Task: estimate the PBE result for a neutral O vacancy (V_O) (site 1 of 2) in Al3GaO6 (R3) (40-atom cell).
Answer: calculated maximum bandgap in the neighbourhood of the Fermi energy 3.522 eV and calculated E_gap (HOMO-LUMO) 3.522 eV
Experimentally, Al3GaO6 (alloy, R-3c) has a band gap of 7.88 eV (film, XPS energy-loss onset).

Q: What does HSE06@PBE give for neutral Al on the In site (Al_In) in AlInN2 (R-3m) (28-atom cell)?
A: The calculated maximum bandgap in the neighbourhood of the Fermi energy is 3.210 eV and the calculated E_gap (HOMO-LUMO) is 3.210 eV.
Experiment gives Al0.5In0.5N (alloy, wurtzite, P63mc) an optical gap of 2.56 eV (film, sputtered on sapphire, degenerate n-type 10^20-10^21 cm-3, Burstein-Moss shifted).

Q: What does HSE06@PBE give for GeHf2O8Si (I-4)?
A: The calculated maximum bandgap in the neighbourhood of the Fermi energy is 6.339 eV and the calculated E_gap (HOMO-LUMO) is 6.339 eV.

Task: estimate the LDA result for the neutral O self-interstitial (O_i) in beta′-molybdic oxide (32-atom cell).
Answer: calculated maximum bandgap in the neighbourhood of the Fermi energy 0.881 eV and calculated E_gap (HOMO-LUMO) 0.881 eV
Experiment gives undoped MoO3 (Pnma) a band gap of 2.9 eV.

Q: What does B3LYP give for β-germanium(IV) nitride?
A: The calculated maximum bandgap in the neighbourhood of the Fermi energy is 4.083 eV and the calculated E_gap (HOMO-LUMO) is 4.083 eV.

Task: estimate the PBE+D3 result for Cd substituting for Al (site 4 of 4) in GaAl4As5 (Cm) (1 in 20).
Answer: calculated maximum bandgap in the neighbourhood of the Fermi energy 1.435 eV and calculated E_gap (HOMO-LUMO) 0.000 eV

Task: estimate the PBE result for Sb incorporated on the Mg sublattice (Sb_Mg) in parascandolaite (potassium magnesium trifluoride) (1 in 8).
Answer: calculated maximum bandgap in the neighbourhood of the Fermi energy 4.722 eV and calculated E_gap (HOMO-LUMO) 0.000 eV

Q: What does HSEsol give for neutral Zn on the In site (Zn_In) in cubic spinel zinc indate (28-atom cell)?
A: The calculated maximum bandgap in the neighbourhood of the Fermi energy is 1.764 eV, the calculated E_gap (HOMO-LUMO) is 0.000 eV, the net μ_spin per cell is 1 Bohr magnetons and the largest local magnetic moment (spin contribution) is 0.146 Bohr magnetons.